Calculated properties

Within DFT (PBEsol), the (11-20) surface of CdHgS2 (P3m1) (4.2 Å film) is found to have an E_vac − E_CBM of 4.00 eV.
A (100)-oriented surface of MgK2Cl4 (I4/mmm) (4.9-Å-thick slab) was studied in HSE06@PBE, where its E_vac − E_CBM equals 1.47 eV.
Within DFT (PBEsol), a (110)-oriented surface of zinc-blende CdO (9.0-Å-thick slab) is found to have an E_vac − E_CBM of 5.25 eV.
Within rev-vdW-DF2, a nanosheet of rhombohedral WS2 (thickness of 2 layers) (remark: doubtful) is found to have an E_vac − E_CBM of 3.98 eV.
A (11-20)-oriented surface of AlGaSc2N4 (P3m1) (8.3-Å-thick slab) was studied in HSEsol, where its E_vac − E_CBM equals 1.98 eV.
The (10-10) surface of Cu2InAlO4 (P-3m1) (10.8 Å film) was studied in DFT (PBE), where its E_vac − E_CBM equals 4.54 eV.
Within PBEsol+D3(BJ), a (010)-oriented surface of Te2GeO6 (P2_1/c) (13.7-Å-thick slab) is found to have an E_vac − E_CBM of 4.16 eV.
Within HSE06 hybrid DFT, a nanosheet of TiS2 (P6_3/mmc) (thickness of 4 layers) is found to have an E_vac − E_CBM of 5.83 eV.
Within HSE06 hybrid DFT, a (10-10)-oriented surface of ordered Cd0.5Zn0.5S (P6_3mc) (3.5-Å-thick slab) is found to have an E_vac − E_CBM of 3.29 eV.
Within DFT (PBE), the (100) surface of Ca2Sb (I4/mmm) (4.7 Å film) is found to have an E_vac − E_CBM of 1.22 eV.
When InSe (layered, R3m) is measured, the electron affinity is 4.45 eV (few layers). Within r2SCAN meta-GGA, a nanosheet of InSe (R3m) (1 layer thick) is found to have an E_vac − E_CBM of 4.20 eV.
When SiO2 (amorphous) is measured, the electron affinity is 0.9 eV (298 K). A (100)-oriented surface of stishovite (SiO2) (8.4-Å-thick slab) was studied in r2SCAN meta-GGA, where its E_vac − E_CBM equals 3.53 eV.